{"formula": "NaAgGe", "sg": "Pnma, No. 62", "xc": "r2SCAN meta-GGA", "formation energy [eV/atom]": -0.04}
{"formula": "CsHg(NO3)Cl2", "sg": "P63/mmc, No. 194", "xc": "HSE06 hybrid DFT", "calculated band-gap energy [eV]": 5.01, "measured": "band gap 3.1 eV"}
{"formula": "LaWBO6", "sg": "P21", "xc": "r2SCAN meta-GGA", "D_calc [g/cm³]": 6.18, "formation energy ΔE_cp relative to the most competing phases [meV per atom]": 1, "cohesive energy (E_coh) [eV/atom]": 6.79}
{"formula": "tricobalt tetraoxide", "sg": "Fd-3m, No. 227", "case": "(100) surface", "xc": "RPBE", "COOH adsorption energy (RPBE) [eV]": -0.94, "HCOO adsorption energy (RPBE) [eV]": -1.24, "difference in adsorption energies ΔΔE_ads(COOH − HCOO) at the RPBE level [eV]": 0.308}